1. orthorhombic Ga₃As₂Sb (Imm2, orthorhombic), -3% (100) biaxial strain, out-of-plane dimension fixed: MACE-MPA-0+D3(BJ) (machine-learned potential) (remark: without LO-TO splitting) maximum zone-center phonon frequency (no LO-TO splitting) 282 cm^-1
2. B2 MgTl: PBEsol (remark: without LO-TO splitting) maximum zone-center phonon frequency (no LO-TO splitting) 150 cm^-1
3. hexagonal Au₂AlSn (P6̄m2, hexagonal): revPBE (remark: without LO-TO splitting) maximum zone-center phonon frequency (no LO-TO splitting) 187 cm^-1
4. trigonal Ga₂CS (P3m1, trigonal): PET-OMAD-S (machine-learned potential) (remark: without LO-TO splitting) maximum zone-center phonon frequency (no LO-TO splitting) 616 cm^-1
5. orthorhombic GeSnO₃ (Amm2, orthorhombic), at 2.5 GPa: PBE (remark: without LO-TO splitting) maximum zone-center phonon frequency (no LO-TO splitting) 693 cm^-1
6. MoCd6 (Fm-3m): MACE-MPA-0 (machine-learned potential) (remark: without LO-TO splitting) maximum zone-center phonon frequency (no LO-TO splitting) 172 cm^-1
7. delafossite copper(I) chromite: SevenNet-l3i5 (machine-learned potential) (remark: not the ground state; without LO-TO splitting) maximum zone-center phonon frequency (no LO-TO splitting) 584 cm^-1; vs expt.: highest zone-centre phonon 703 cm⁻¹ (3-layer polytype, powder, Raman)
8. Ga7PAs6 (R3): PET-MAD-S 1.6 (machine-learned potential) (remark: without LO-TO splitting) maximum zone-center phonon frequency (no LO-TO splitting) 336 cm^-1
9. rhombohedral B₂NP (R3m, rhombohedral), (0001) biaxial strain, ε = +1%: LDA (remark: without LO-TO splitting) maximum zone-center phonon frequency (no LO-TO splitting) 1028 cm^-1
10. zinc-blende gallium(III) antimonide, at the lattice parameters of GaBi: MACE-MPA-0 (machine-learned potential) (remark: without LO-TO splitting) maximum zone-center phonon frequency (no LO-TO splitting) 179 cm^-1; vs expt.: unstrained GaSb (zinc blende, F-43m): highest zone-centre phonon 225.6 cm⁻¹ (Raman scattering)
11. monoclinic Sn₂PbSiO₈ (P2, monoclinic): SevenNet-0 (machine-learned potential) (remark: without LO-TO splitting) maximum zone-center phonon frequency (no LO-TO splitting) 721 cm^-1
12. wurtzite GaN (P63mc), +2.4% biaxial strain in the (10-10) plane: Tersoff (force field) (remark: without LO-TO splitting) maximum zone-center phonon frequency (no LO-TO splitting) 761 cm^-1; vs expt.: unstrained GaN (P63mc): highest zone-centre phonon 692 cm⁻¹ (300 K, inelastic x-ray scattering)
13. rhombohedral Bi₂Te₃ (dibismuth tritelluride) (R3̄m, rhombohedral), (0001) biaxial strain, ε = +1.2%: PBE+D3(BJ) (remark: without LO-TO splitting) maximum zone-center phonon frequency (no LO-TO splitting) 137 cm^-1; vs expt.: unstrained Bi2Te3 (tetradymite, R-3m): highest zone-centre phonon 134 cm⁻¹ (Raman spectroscopy)
14. tetragonal ordered AlP₀.₈As₀.₂ (I4̄, tetragonal): r2SCAN (remark: without LO-TO splitting) maximum zone-center phonon frequency (no LO-TO splitting) 435 cm^-1
15. ZnGeCl₆, nanosheet: PBEsol (remark: without LO-TO splitting) maximum zone-center phonon frequency (no LO-TO splitting) 345 cm^-1
16. rhombohedral MoSTe (R3m, rhombohedral), (0001) biaxial strain, ε = -1.6%: PET-MAD-S 1.6+D3(BJ) (machine-learned potential) (remark: without LO-TO splitting) maximum zone-center phonon frequency (no LO-TO splitting) 397 cm^-1